First-principles data

Ag₂CuSn (space group P3m1); DFT-PBE; unit-cell parameter a 3.110 Å; cell parameter along the c axis 8.929 Å; D_calc 8.837 g/cc; nearest-neighbor distance averaged over all atoms 2.773 Å
RuVO₄ (space group Cmmm); DFT-PBEsol; unit-cell parameter a 6.520 Å; unit-cell edge length b 6.621 Å; cell parameter along the c axis 2.749 Å; D_calc 6.047 g/cc; nearest-neighbor distance averaged over all atoms 1.901 Å; shortest bond length from V to its first coordination sphere 1.887 Å
WMoO6, sheet; DFT-PBE; unit-cell parameter a 3.749 Å; unit-cell edge length b 3.785 Å; nearest-neighbor distance averaged over all atoms 1.811 Å; vertical height h between the lowest and highest atoms 6.481 Å; shortest bond length from Mo to its first coordination sphere 1.676 Å; distance from molybdenum to the furthest atom in its first coordination sphere 1.676 Å
Fe7Co4Mn3 (space group P4/mmm); DFT-PBE; unit-cell parameter a 2.833 Å; cell parameter along the c axis 19.91 Å; D_calc 8.225 g/cc; nearest-neighbor distance averaged over all atoms 2.446 Å
Sc₂In (space group P6₃/mmc), -0.5% biaxial strain in the (11-20) plane; DFT-PBEsol; unit-cell parameter a 4.977 Å; cell parameter along the c axis 6.170 Å; D_calc 5.114 g/cc; nearest-neighbor distance averaged over all atoms 2.945 Å; shortest bond length from Sc to its first coordination sphere 2.875 Å; distance from scandium to the furthest atom in its first coordination sphere 3.276 Å [experimental value: unstrained Sc2In (P63/mmc): a = 5.05, c = 6.3 Å (powder)]
BiTeCl (space group P6₃mc), +0.8% biaxial strain in the (0001) plane; PBE+D3(BJ); unit-cell parameter a 4.276 Å; cell parameter along the c axis 12.35 Å; D_calc 6.318 g/cc; nearest-neighbor distance averaged over all atoms 2.995 Å; shortest bond length from Bi to its first coordination sphere 2.980 Å; distance from bismuth to the furthest atom in its first coordination sphere 3.025 Å [experimental value: BiTeCl (hexagonal layered low-pressure phase, P63mc): a = 4.245, c = 12.399 Å (single crystal, single-crystal XRD)]
TaRu₂Al (space group P4/mmm); DFT-PBE; unit-cell parameter a 3.118 Å; cell parameter along the c axis 6.095 Å; D_calc 11.49 g/cc; nearest-neighbor distance averaged over all atoms 2.672 Å
LaCu₂InO₄ (space group C2/m), -2% biaxial strain in the (001) plane; DFT-PBE; unit-cell parameter a 11.46 Å; unit-cell edge length b 3.570 Å; cell parameter along the c axis 6.359 Å; D_calc 5.732 g/cc; nearest-neighbor distance averaged over all atoms 1.935 Å; shortest bond length from In to its first coordination sphere 2.206 Å
AuBiO₂ (space group P3m1); PBE+D3(BJ) (remark: doubtful); unit-cell parameter a 4.009 Å
ZrSiC2 (space group R3m), +0.75% uniaxial strain along [0001]; DFT-r2SCAN; unit-cell parameter a 3.302 Å; cell parameter along the c axis 17.03 Å; D_calc 4.441 g/cc; nearest-neighbor distance averaged over all atoms 1.978 Å; shortest bond length from Zr to its first coordination sphere 2.120 Å; distance from zirconium to the furthest atom in its first coordination sphere 2.269 Å
Co8SiGe3 (space group P-6m2), at 2.5 GPa; DFT-r2SCAN; unit-cell parameter a 3.917 Å; cell parameter along the c axis 9.805 Å; D_calc 9.143 g/cc; nearest-neighbor distance averaged over all atoms 2.314 Å; shortest bond length from Ge to its first coordination sphere 2.262 Å; distance from germanium to the furthest atom in its first coordination sphere 2.603 Å
Ta₅Al₂C₃ (space group R3̄m), at 4 GPa; DFT-PBE; unit-cell parameter a 3.082 Å; cell parameter along the c axis 49.54 Å; D_calc 12.16 g/cc; nearest-neighbor distance averaged over all atoms 2.314 Å; shortest bond length from C to its first coordination sphere 2.173 Å; distance from carbon to the furthest atom in its first coordination sphere 2.212 Å
WSSe (space group R3m); PBE+D3(BJ); unit-cell parameter a 3.218 Å; cell parameter along the c axis 18.54 Å; D_calc 8.833 g/cc; nearest-neighbor distance averaged over all atoms 2.452 Å
ordered Mg₀.₂Zn₀.₈O (space group R3m); DFT-PBEsol; unit-cell parameter a 3.223 Å; cell parameter along the c axis 39.32 Å; D_calc 5.153 g/cc; nearest-neighbor distance averaged over all atoms 1.969 Å; shortest bond length from Zn to its first coordination sphere 1.967 Å; distance from zinc to the furthest atom in its first coordination sphere 1.977 Å
α-GaAsO₄; DFT-PBE; unit-cell parameter a 5.115 Å; cell parameter along the c axis 11.66 Å; D_calc 3.936 g/cc; nearest-neighbor distance averaged over all atoms 1.740 Å; shortest bond length from As to its first coordination sphere 1.716 Å; distance from arsenic to the furthest atom in its first coordination sphere 1.719 Å [experimental value: a = 5 Å (low quartz type), density 4.2 g/cm³ (hexagonal, calculated from X-ray cell)]
Sc2PCl3 (space group P4/mmm), +1.5% uniaxial strain along [110]; DFT-PBEsol; unit-cell parameter a 5.178 Å; cell parameter along the c axis 4.934 Å; D_calc 2.853 g/cc; nearest-neighbor distance averaged over all atoms 2.508 Å; shortest bond length from Cl to its first coordination sphere 2.467 Å; distance from chlorine to the furthest atom in its first coordination sphere 2.589 Å
Si₆Ge₅Sn (space group P3m1); DFT-PBEsol; unit-cell parameter a 3.972 Å; cell parameter along the c axis 19.50 Å; D_calc 4.054 g/cc; nearest-neighbor distance averaged over all atoms 2.401 Å
Sr₃HfTi₂O₉ (space group Cmmm), +1% biaxial strain in the (001) plane; DFT-PBEsol; unit-cell parameter a 5.652 Å; unit-cell edge length b 16.96 Å; cell parameter along the c axis 3.964 Å; D_calc 5.953 g/cc; nearest-neighbor distance averaged over all atoms 2.113 Å; shortest bond length from O to its first coordination sphere 1.943 Å
Ba₃VRhO₆ (space group C2/c); PBE+U; unit-cell parameter a 9.573 Å; unit-cell edge length b 10.14 Å; cell parameter along the c axis 7.000 Å; β (conventional cell) 94.70 degrees
Co₂Ni₂Cu₄Al₇ (space group P3m1), -3.6% biaxial strain in the (0001) plane; DFT-PBE; unit-cell parameter a 3.905 Å; cell parameter along the c axis 15.34 Å; D_calc 5.561 g/cc; nearest-neighbor distance averaged over all atoms 2.405 Å; shortest bond length from Al to its first coordination sphere 2.404 Å; distance from aluminum to the furthest atom in its first coordination sphere 2.939 Å
Y₂Sc₃Al₂N₇ (space group R3m), +1% biaxial strain in the (0001) plane; DFT-PBEsol; unit-cell parameter a 3.203 Å; cell parameter along the c axis 54.02 Å; D_calc 4.824 g/cc; nearest-neighbor distance averaged over all atoms 2.231 Å; shortest bond length from Y to its first coordination sphere 2.346 Å; distance from yttrium to the furthest atom in its first coordination sphere 2.354 Å
La₄TeS₃O₄ (space group Cm); DFT-PBE; unit-cell parameter a 6.036 Å; unit-cell edge length b 13.59 Å; cell parameter along the c axis 6.061 Å; D_calc 5.634 g/cc; nearest-neighbor distance averaged over all atoms 2.354 Å; β (conventional cell) 90.16 degrees
wurtzite Si₀.₅Ge₀.₅ (space group P6₃mc), -0.8% biaxial strain in the (0001) plane; DFT-PBEsol; unit-cell parameter a 3.869 Å; cell parameter along the c axis 6.456 Å; D_calc 3.997 g/cc; nearest-neighbor distance averaged over all atoms 2.380 Å; shortest bond length from Ge to its first coordination sphere 2.380 Å; distance from germanium to the furthest atom in its first coordination sphere 2.406 Å
NaAs (space group P2₁2₁2₁); DFT-PBEsol; unit-cell parameter a 5.912 Å; D_calc 3.406 g/cc; nearest-neighbor distance averaged over all atoms 2.703 Å; shortest bond length from Na to its first coordination sphere 2.927 Å; distance from sodium to the furthest atom in its first coordination sphere 3.333 Å